{"compound": "Zn12Ni5Lu2", "space_group": "R-3m, rhombohedral", "method": "r2SCAN meta-GGA", "density ρ [g cm⁻³]": 8.85, "E_hull (compound itself excluded from the hull) [meV/atom]": 15, "E_coh [eV per atom]": 2.90, "N(EF) [per eV per atom]": 0.48}
{"compound": "RbZn4P3", "space_group": "P4/mmm", "method": "r2SCAN+rVV10", "G-modulus [GPa]": 28, "Young modulus [GPa]": 70}
{"compound": "IrNi5Co", "space_group": "P1, triclinic", "method": "r2SCAN meta-GGA", "largest site-resolved magnetic moment [μ_B]": 2.06, "μ_0M_s [T]": 0.96, "magnitude of the spin polarisation P at the Fermi energy [%]": 66, "energy of the lowest non-ferromagnetic order relative to the ferromagnetic state [meV per magnetic atom]": 52}
{"compound": "AuCu II", "method": "r2SCAN meta-GGA", "volume per atom [Å³/atom]": 14.5, "measured": "volume = 14.44 Å³/atom (diffraction)"}
{"compound": "SnMnNa2Se4", "space_group": "I-4, tetragonal", "method": "r2SCAN meta-GGA", "density ρ [g cm⁻³]": 3.81, "E_hull (compound itself excluded from the hull) [meV/atom]": 0, "E_coh [eV per atom]": 3.28}
{"compound": "Pd2V3TeS6", "space_group": "P-62m", "method": "r2SCAN meta-GGA", "density ρ [g cm⁻³]": 5.69, "E_hull (compound itself excluded from the hull) [meV/atom]": 101, "E_coh [eV per atom]": 4.35, "N(EF) [per eV per atom]": 0.50}
{"compound": "Mn3S4", "space_group": "P-1, triclinic", "method": "r2SCAN meta-GGA", "largest site-resolved magnetic moment [μ_B]": 4.18, "μ_0M_s [T]": 0.00, "energy of the lowest non-ferromagnetic order relative to the ferromagnetic state [meV per magnetic atom]": -87}
{"compound": "ReW3B2", "space_group": "Fmm2, orthorhombic", "system": "no spin", "method": "r2SCAN meta-GGA", "density ρ [g cm⁻³]": 17.43, "E_coh [eV per atom]": 7.57, "N(EF) [per eV per atom]": 0.527}
{"compound": "NiHgCs2Br6", "space_group": "Fm-3m, cubic", "method": "r2SCAN+rVV10", "volume per atom [Å³/atom]": 30.6}
{"compound": "MnSrO2", "space_group": "P2/m, monoclinic", "method": "r2SCAN+U", "largest site-resolved magnetic moment [μ_B]": 4.30, "μ_0M_s [T]": 0.00, "energy of the lowest non-ferromagnetic order relative to the ferromagnetic state [meV per magnetic atom]": -53}
{"compound": "lithium oxalate (Li2C2O4)", "space_group": "C2/m, monoclinic", "method": "r2SCAN meta-GGA", "net magnetization [Bohr magnetons per atom]": 0.00}
{"compound": "BaSbO3", "space_group": "Fm-3m", "system": "gap: HSE06, wavelength: 589, thickness: 500", "method": "an independent-particle absorption spectrum (r2SCAN, shifted to HSE06's gap)", "calculated absorption onset relative to the band gap [eV]": 1.23, "difference in optical absorption threshold between polarizations [eV]": 0.00, "absorption coefficient at 589 nm [per μm]": 0.00, "photovoltaic efficiency limit for an absorber thickness of 500 nm [%]": 4.1, "RI at 589 nm": 2.67, "birefringence value (Δn) at λ = 589 nm": 0.000}
{"compound": "lithium calcium germanate (Li2CaGeO4)", "space_group": "I-42m, tetragonal", "method": "HSE06 hybrid DFT", "calculated smallest valence-to-conduction band separation at the same k-point [eV]": 6.22, "density ρ [g cm⁻³]": 3.64, "E_hull (compound itself excluded from the hull) [meV/atom]": -5}
{"compound": "CoICl", "space_group": "Pna2_1, orthorhombic", "method": "r2SCAN+U", "largest site-resolved magnetic moment [μ_B]": 2.55, "μ_0M_s [T]": 0.00, "energy of the lowest non-ferromagnetic order relative to the ferromagnetic state [meV per magnetic atom]": -26}
{"compound": "MnLaCaO4", "space_group": "P4/nmm, tetragonal", "method": "r2SCAN+U+rVV10", "largest site-resolved magnetic moment [μ_B]": 3.11, "μ_0M_s [T]": 0.00, "energy of the lowest non-ferromagnetic order relative to the ferromagnetic state [meV per magnetic atom]": -9}
{"compound": "manganese monoxide (MnO)", "space_group": "P4_2/mnm, tetragonal", "method": "r2SCAN+U", "density ρ [g cm⁻³]": 4.23, "measured": "MnO (manganosite, cubic, Fm-3m): density = 5.37 g/cm³"}